When KAgCoO2 (P-1) is calculated with PBE+U, the maximum site-projected spin moment is 2.880 μB.

We ran GGA-PBEsol on rock salt ZnO and found that its cell volume per atom is 9.7 Å^3/atom. As measured, ZnO (P63mc) has a volume of 11.90 Å³/atom (293 K, diffraction).

When SnSi3Ge4 (P-4m2) ([001] axis strained uniaxially by +0.8%) is calculated with r²SCAN (remark: without LO-TO splitting), the ω_max(Γ) is 398 cm-1.

When CaPbP (P-6m2) is calculated with MACE-MPA-0 (machine-learned potential), the cell volume per atom is 27.2 Å^3/atom.

We ran PET-OMAD-S (machine-learned potential) on Nb3VC2N2 (R3m) and found that its lowest optical phonon frequency at Γ (imaginary shown as negative) is 102.4 cm-1.

We ran optB88-vdW on Mo4S7Se (P3m1) (at a pressure of 2 GPa) and found that its harmonic mean of the directional hole effective masses is 0.836 m_e.

We ran MACE-MPA-0 (machine-learned potential) on YAlO3 (R32) ([1-100] axis strained uniaxially by -1.2%) and found that its lowest optical phonon frequency at Γ (imaginary shown as negative) is 130.2 cm-1.

We ran GGA-PBEsol on rutile TiO2 (P4_2/mnm) ([100] axis strained uniaxially by -2%) and found that its lattice parameter c is 2.949 Å, its crystal density is 4.295 g cm⁻³, its mean nearest-neighbour (NN) spacing is 1.944 Å, its minimum first-shell coordination distance d_min of Ti is 1.944 Å, its longest Ti bond length in the first coordination shell is 1.971 Å and its mean transverse strain ε_trans is 0.729 %. Experiment gives unstrained TiO2 (rutile, P42/mnm) a = 4.594, c = 2.959 Å and a density of 4.2 g/cm³ (specific gravity).

We ran r²SCAN on Sc4Al3N7 (R-3m) ((0001) in-plane biaxial strain of +1%) and found that its electron band mass is 0.38 m_e.

We ran GGA-PBEsol on In2AlN2As (Imm2) and found that its cell volume per atom is 17.1 Å^3/atom.

When Sn9Ge3O16 (C222) is calculated with r²SCAN, the cell volume per atom is 15.2 Å^3/atom.

We ran GGA-PBEsol on InGaAl2P4 (Cm) ((001) in-plane biaxial strain of -4.5%) and found that its electron band mass is 0.34 m_e.

We ran GLLB-SC on Sr3MgPtO6 (R-3c) (remark: doubtful) and found that its electron band mass is 6.43 m_e.

When InGaAsSb (Pmm2) is calculated with PET-OMat-S (machine-learned potential) (remark: without LO-TO splitting), the ω_max(Γ) is 210 cm-1.

When GaAlAs2 (P3m1) is calculated with GGA-PBEsol, the cell volume per atom is 22.8 Å^3/atom.

We ran LDA on CdSSe4 (Pmn2_1) ([100] axis strained uniaxially by +0.8%) and found that its electron band mass is 0.37 m_e.

When tetragonal LaVO4 (I41/amd) (+2% biaxial strain in the (100) plane, other dimensions held) is calculated with GGA-PBE, the E_strain is 10.14 meV atom⁻¹ and the ⟨σ∥⟩ (tension positive) is 5.164 GPa.

We ran r²SCAN on wurtzite GaAs (P63mc) and found that its cell volume per atom is 22.8 Å^3/atom. Experiment gives GaAs (F-43m) a volume of 22.59 Å³/atom (diffraction).

We ran vdW-DF-cx on YSc6InN8 (Cmmm) (+3% biaxial strain in the (001) plane) and found that its cell volume per atom is 12.5 Å^3/atom.

We ran MACE-MPA-0 (machine-learned potential) on InS (Pnnm) ((100) in-plane biaxial strain of +2.4%) (remark: doubtful: it relaxed to a cell whose proportions differ from the given one's by over 8%) and found that its cell volume per atom is 25.1 Å^3/atom. Measurements on unstrained InS (Pnnm) find a volume of 23.29 Å³/atom (diffraction).

When SnI4 (P2/c) is calculated with PBE0, the calculated direct gap Eg,dir is 1.827 eV. When SnI4 (Pa-3) is measured, the optical gap is 2.6 eV (film, UV-vis absorption).

We ran PBE+D3 on SbGaP2 (P3m1) (remark: doubtful: it includes the strain energy of another functional's geometry) and found that its ΔEf is 0.00 eV per atom.

We ran MS2 on SrHf7 (Pmm2) and found that its electronic density of states near the Fermi level (within about 0.2 eV) is 0.829 states/eV per atom.

We ran GGA-PBE on Cu2AlGaS4 (I-4) ((001) in-plane biaxial strain of -2%) and found that its cell length a is 5.247 Å, its lattice parameter c is 10.84 Å, its crystal density is 3.919 g cm⁻³, its mean nearest-neighbour (NN) spacing is 2.288 Å, its minimum first-shell coordination distance d_min of Ga is 2.311 Å and its longest Ga bond length in the first coordination shell is 2.311 Å.

When Li2Nb2O3Te3 (R3) is calculated with SevenNet-l3i5 (machine-learned potential), the ΔEf is -1.29 eV per atom.

When BaSrO4 (I422) is calculated with MACE-MPA-0 (machine-learned potential), the B0 is 84 GPa.

When Li2TaSbO6 (P4/m) is calculated with PET-OMat-S (machine-learned potential), the cell volume per atom is 11.5 Å^3/atom.

We ran rev-vdW-DF2 on Ge2As2STe4 (R3m) ((0001) in-plane biaxial strain of +1%) and found that its strain along the (0001) plane normal is -0.952 %.

When SbInS2Te (Imm2) (cell parameters taken from SbGaS2Te) is calculated with HSE, the calculated direct gap Eg,dir is 0.444 eV.

When PtAg3 (Cmmm) is calculated with r²SCAN, the electronic density of states near the Fermi level (within about 0.2 eV) is 0.306 states/eV per atom and the Fermi velocity averaged over the Fermi surface is 10.51 10⁵ m/s.

We ran GFN1-xTB (tight binding) on zinc blende AlP (F-43m) ((001) in-plane biaxial strain of +2.25%) and found that its E_strain is 6.365 meV atom⁻¹ and its ⟨σ∥⟩ (tension positive) is 2.056 GPa.

When InGa4N4Sb (R3m) is calculated with MACE-MPA-0 (machine-learned potential), the Hill-averaged shear modulus GH is 16.22 GPa, the VRH Young's modulus is 44.09 GPa, the second-order elastic constant C11 is 156.7 GPa, the second-order elastic constant C12 is 62.21 GPa, the second-order elastic constant C13 is 3.17 GPa and the second-order elastic constant C33 is 74.95 GPa.